Crystal & Symmetry & System & measured & Functional & Remark & Result \\
\hline
monoclinic AlN2Sc & Cm & - & - & SCAN & - & orientationally averaged effective hole mass (harmonic average) 2.896 m0 \\
orthorhombic CdF3HMg & Cmcm & biaxial ε∥ = +1%, (001) plane & - & PBEsol & doubtful & orientationally averaged effective hole mass (harmonic average) 2.563 m0 \\
hexagonal boron phosphide & P-6m2 & biaxial ε∥ = +2%, (0001) plane & - & GFN1-xTB (tight binding) & - & orientationally averaged effective hole mass (harmonic average) 0.330 m0; strain energy 20.98 meV per atom; direction-averaged in-plane stress σip (positive for tension) 10.06 GPa \\
tetragonal Ba2O6ScTa & P4/mmm & -3.6% equibiaxial strain in (001), other strain components zero & - & PBEsol & doubtful & orientationally averaged effective hole mass (harmonic average) 1.577 m0 \\
tetragonal AsBiRb6 & P4/mmm & at a pressure of 6 GPa & - & r2SCAN+D4+SOC & - & orientationally averaged effective hole mass (harmonic average) 0.540 m0 \\
hexagonal tungsten disulfide & P63/mmc & under +1.5% shear between [11-20] and [0001] & WS2 (single layer, P63/mmc): hole mass 0.39 m_e (monolayer, film, 300 K, parabolic fit of ARPES bands) & GFN1-xTB (tight binding) & - & orientationally averaged effective hole mass (harmonic average) 0.639 m0; strain energy 0.151 meV per atom; tangential stress 0.178 GPa \\
CdMnSSe & Cm & - & - & PBEsol & doubtful: the gap is so narrow that the bands may be inverted & orientationally averaged effective hole mass (harmonic average) 0.169 m0 \\
β-quartz silica & - & biaxial ε∥ = +3%, (0001) plane & - & PBEsol & doubtful & orientationally averaged effective hole mass (harmonic average) 2.511 m0 \\
tetragonal Nb2O10TaV & P-4 & -3.6% equibiaxial strain in (001), other strain components zero & - & PBEsol & doubtful & orientationally averaged effective hole mass (harmonic average) 1.704 m0 \\
cubic F7FeLi4 & F-43m & - & - & r2SCAN & doubtful & orientationally averaged effective hole mass (harmonic average) 4.892 m0 \\
tetragonal Cu2GePbS4 & I-4 & - & - & LAK & - & orientationally averaged effective hole mass (harmonic average) 0.919 m0 \\
monoclinic HfO8Si2Sn & Pm & - & - & vdW-DF-cx & - & orientationally averaged effective hole mass (harmonic average) 1.706 m0 \\
wurtzite aluminum nitride & P63mc & ε_[11-20] = -0.8%, uniaxial & - & r2SCAN+D3(BJ) & - & orientationally averaged effective hole mass (harmonic average) 0.684 m0 \\
FH4N Ih & - & - & - & LDA & doubtful & orientationally averaged effective hole mass (harmonic average) 5.579 m0 \\
MgCdSnGeO6 & R3 & - & - & GLLB-SC & - & orientationally averaged effective hole mass (harmonic average) 2.159 m0 \\
tetragonal O6PbSrTi2 & P4/mmm & - & - & PBE & doubtful & orientationally averaged effective hole mass (harmonic average) 1.465 m0 \\
rhombohedral AlLaO6ScY & R3 & - & - & PBE & - & orientationally averaged effective hole mass (harmonic average) 1.923 m0; GH 61.03 GPa; E_Hill 156.9 GPa; elastic tensor component C11 241.6 GPa; elastic tensor component C12 98.71 GPa \\
rhombohedral Cl4CuIn & R-3m & - & - & PBEsol & doubtful & orientationally averaged effective hole mass (harmonic average) 3.055 m0 \\
monoclinic Hf2O8TiV & Cm & ε_[001] = -2.25%, uniaxial & - & r2SCAN & doubtful & orientationally averaged effective hole mass (harmonic average) 6.491 m0 \\
CdSn2O5 & Cmcm & - & - & PBEsol & doubtful: the gap is so narrow that the bands may be inverted & orientationally averaged effective hole mass (harmonic average) 1.245 m0 \\
orthorhombic zinc metasilicate & Imm2 & biaxial ε∥ = -2.4%, (100) plane & - & PBEsol & - & orientationally averaged effective hole mass (harmonic average) 1.010 m0; strain energy 16.58 meV per atom; direction-averaged in-plane stress σip (positive for tension) -12.75 GPa \\
cubic K2S4ZnZr & F-43m & - & - & PBE & doubtful & orientationally averaged effective hole mass (harmonic average) 1.611 m0 \\
BaAl2ZrO6 & R32 & - & - & r2SCAN & - & orientationally averaged effective hole mass (harmonic average) 1.095 m0 \\
rhombohedral AsK4PZn & R3m & - & - & LDA & doubtful & orientationally averaged effective hole mass (harmonic average) 2.296 m0 \\